Calculated properties

TaVO5 [Pm] / GGA-PBEsol / cell volume per atom: 12.3 Å3/atom; vs experiment: TaVO5 (Pnma): volume 16.19 Å³/atom (diffraction)
PbZn₃Se₂Te₂ [R3m, #160] / PET-OMat-S (machine-learned potential) / cell volume per atom: 31.9 Å3/atom
Sn₂SbBr [P-6m2, #187] / r²SCAN / cell volume per atom: 32.1 Å3/atom
IrCo2Al6 [P4/mmm], at 4 GPa / GGA-PBE / cell volume per atom: 15.3 Å3/atom